First-principles data

- In2Hf2O7 in C2/m, on the lattice of Ga2Hf2O7: r2SCAN meta-GGA conduction-band effective mass 0.42 m₀
- Hf3ZrS8 in R-3m: HSE06+D3(BJ) computed bandgap energy 1.62 eV
- InB3N4 in Amm2: mTASK conduction-band effective mass 0.39 m₀
- MgCd2Sn2Se5 in R-3m: PBE0-1/3 computed bandgap energy 1.23 eV
- Si in C2/m: DFT (PBEsol) mean atomic volume 20.9 Å³/atom; vs experiment: Si (Fd-3m): volume 20.02 Å³/atom (298 K, diffraction)
- Ti6CrSb2 in Amm2, at p = 6 GPa: DFT (PBEsol) longest Cr–neighbour distance in the first coordination sphere 2.405 Å, (V − V0)/V0 -4.304 %
- PdLi4 in Immm: r²SCAN+SOC computed bandgap energy 0.00 eV
- Fe2CoNi in P4/mmm: DFT (PBEsol) a-axis length 2.875 Å, c lattice constant 5.308 Å, ρ 8.677 g/cm³, mean NN distance 2.427 Å, shortest bond length from Fe to its first coordination sphere 2.426 Å, longest Fe–neighbour distance in the first coordination sphere 2.875 Å
- Hf4CoP in P4/mcc, -2.25% [001] uniaxial strain, lateral dimensions fixed: r2SCAN meta-GGA mean NN distance 2.646 Å, shortest bond length from Hf to its first coordination sphere 2.657 Å, longest Hf–neighbour distance in the first coordination sphere 3.395 Å
- Ba2SrY3Ag3Al3 in Imm2, using the Ba2SrY3Ag3In3 cell parameters: DFT (PBEsol) computed bandgap energy 0.00 eV
- Sc2NiCu2 in I4/mmm: r2SCAN meta-GGA B0 114 GPa
- Pb4Hg2S5Se in P3m1: PET-OMat-S (machine-learned potential) formation enthalpy -0.31 eV atom⁻¹
- Ti2Cu2GeSiSb2 in P-4m2: WC mean atomic volume 16.7 Å³/atom
- Y3FeAl5 in P-62m: DFT (PBEsol) (remark: not the ground state; doubtful) magnetocrystalline anisotropy energy (positive for an easy axis) 0.037 meV per atom
- La2Y2PtCu3 in Cm: BEEF-vdW (remark: doubtful: it includes the strain energy of another functional's geometry) formation enthalpy -0.47 eV atom⁻¹
- MgTa2S4 in Pnnm: r2SCAN meta-GGA computed min. direct gap 1.113 eV
- Cs2GaH4F in P4/mmm: DFT (PBEsol) (remark: without LO-TO splitting) top zone-centre optical mode 1491 cm⁻¹
- TiTaRu2Si4 in P4mm: AM05 (remark: doubtful: it includes the strain energy of another functional's geometry) formation enthalpy -0.48 eV atom⁻¹
- Fe5Si in P-3m1: r2SCAN meta-GGA net magnetic moment μ 2.07 Bohr magnetons per atom
- B4P2AsSb in P3m1: r2SCAN meta-GGA B0 141 GPa
- CaPt2Au4 in I4/mmm, +1.2% [110] uniaxial strain: r2SCAN meta-GGA a-axis length 6.927 Å, c lattice constant 5.437 Å, ρ 15.51 g/cm³, mean NN distance 2.790 Å, shortest bond length from Pt to its first coordination sphere 2.719 Å, longest Pt–neighbour distance in the first coordination sphere 2.857 Å
- Zr3AlN in Cmcm, +3% [001] uniaxial strain, lateral dimensions fixed: r2SCAN meta-GGA N(E) within ~0.2 eV of EF 0.505 states/eV per atom, strain energy Es 12.07 meV per atom, uniaxial stress (+ tensile, − compressive) 7.058 GPa
- Cu5AuAg2In6Sn2 in Fmm2, (010)-plane biaxial strain: +2.4%: BEEF-vdW computed bandgap energy 0.00 eV
- Sn2STe in R-3m: SCAN+rVV10 mean atomic volume 27.7 Å³/atom
- In7GaSe5S3 in P3m1: r²SCAN+D3(BJ) formation enthalpy -0.68 eV atom⁻¹
- C2H6N4Se2 in P21/c, at p = 3 GPa: r²SCAN+D3(BJ)-ATM mean atomic volume 10.1 Å³/atom
- AgCu2GaTe4 in I-42m: SevenNet-0 (machine-learned potential) polycrystalline shear modulus in the Voigt-Reuss-Hill approximation 7.11 GPa, Hill Young's modulus EH 20.30 GPa, elastic modulus C11 55.76 GPa, elastic modulus C12 48.06 GPa, elastic modulus C13 43.35 GPa, elastic modulus C33 45.97 GPa
- Y3GaAl3P7 in R3m: HSE06 hybrid DFT computed min. direct gap 2.102 eV
- Sc5Pt4Li in P4/mmm: MACE-MPA-0 (machine-learned potential) mean atomic volume 18.3 Å³/atom
- RaTiSeO6 in P312, at 6 GPa: HSE06 hybrid DFT computed bandgap energy 3.38 eV
- Zn2ScAl3O8 in Cm: r2SCAN meta-GGA mean atomic volume 10.2 Å³/atom
- Hf5Al2N3 in R-3m, +1% [11-20] uniaxial strain: r2SCAN meta-GGA mean atomic volume 14.9 Å³/atom